Calculated properties

Compound  Space group  Case  observed  Theory  Remark  top zone-centre optical mode [1/cm]
tetragonal MnCo5Pt2  I4/mmm  -  -  PBEsol  without LO-TO splitting  280
Sc4Au3In  R-3m  at 3 GPa  -  MACE-MPA-0 (machine-learned potential)  without LO-TO splitting  197
cubic WO3  -  +3.6% biaxial strain in the (111) plane, other dimensions held  -  PBEsol  without LO-TO splitting  508
tetragonal Cs2SrPbBi2  P-4m2  -  -  HSE06  without LO-TO splitting  124
InGa3As3N  Pm  -  -  r2SCAN  without LO-TO splitting  562
rhombohedral Sc3In2Al2N7  R-3m  -2% biaxial strain in the (0001) plane  -  PET-OMat-S (machine-learned potential)  without LO-TO splitting  681
tetragonal ordered W0.5Mo0.5Pt2  P4/mmm  +1.6% uniaxial strain along [001]  -  r2SCAN  without LO-TO splitting  228
RbSc2Cl7  Cmmm  -  -  PBEsol  without LO-TO splitting  298
tetragonal Rb2In2PbSn  P4mm  +3.6% shear strain between [001] and [110]  -  HSE06  without LO-TO splitting  139
rhombohedral Ba2Ca3Ge  R-3m  -  -  HSE06  without LO-TO splitting  217
CoZn  Pm-3m  -  -  HISS  doubtful; without LO-TO splitting  210
hexagonal Sc2AsS  P6_3/mmc  -  -  PBEsol  without LO-TO splitting  302
monoclinic MgHg3SeTe2S  Pm  on the lattice of MgCd3SeTe2S  -  PET-OMat-S (machine-learned potential)  without LO-TO splitting  334
rhombohedral PtTe  R-3m  -2.4% uniaxial strain along [1-100]  PtTe (R-3m): highest zone-centre phonon = 185.1 cm⁻¹ (film, Raman)  rVV10  without LO-TO splitting  163
rhombohedral Pb2SnBr6  R-3m  at 1 GPa  -  rVV10  without LO-TO splitting  159
trigonal Al3NPAs  P3m1  +2% uniaxial strain along [1-100]  -  PET-OMAD-S (machine-learned potential)  without LO-TO splitting  676
tetragonal AgCuAl2Se4  I-4  -  -  r2SCAN  without LO-TO splitting  367
FeSi  Pm-3m  +2% biaxial strain in the (001) plane  unstrained FeSi (cubic, P213): highest zone-centre phonon = 466 cm⁻¹ (single crystal, 20 K, infrared reflectivity with Kramers-Kronig analysis)  PBEsol  without LO-TO splitting  303
cubic NbIrPb  F-43m  -  -  LDA  without LO-TO splitting  186
tetragonal EuLiSF  P4/nmm  -  -  PBEsol  without LO-TO splitting  449
cubic TiNbMoCo  F-43m  -  -  HSE06  without LO-TO splitting  252
tetragonal MgCd2Zn2Se5  I-4m2  on the lattice of MgHg2Zn2Se5  -  PET-MAD-S 1.6 (machine-learned potential)  without LO-TO splitting  318
ScTe  P63/mmc  at 4.5 GPa  -  PET-OMat-S (machine-learned potential)  without LO-TO splitting  239
tetragonal CaRuO4  I4_1/a  +1% biaxial strain in the (001) plane  -  HSE06  without LO-TO splitting  870
Ga2GeTe4  C2/m  -  -  PBEsol  without LO-TO splitting  211
trigonal ordered Zn0.5Hg0.5Se  P3m1  -  -  Stillinger-Weber (force field)  without LO-TO splitting  321
hexagonal SrMgSi4  P6/mmm  -  -  PET-MAD-S 1.6 (machine-learned potential)  without LO-TO splitting  309
rhombohedral Sc2ZnO4  R3m  at 12 GPa  -  r2SCAN  without LO-TO splitting  725
tetragonal Sr2NiO2F2  I4/mmm  -  -  MACE-MPA-0 (machine-learned potential)  without LO-TO splitting  376
tetragonal WZnAl2  I-4m2  at 15 GPa  -  LDA+SOC  without LO-TO splitting  415
monoclinic Rb2HgBr3Cl  Cm  on the lattice of K2HgBr3Cl  -  PBEsol  without LO-TO splitting  248
Y2AgGe  Amm2  -  -  PET-OMAD-S (machine-learned potential)  without LO-TO splitting  189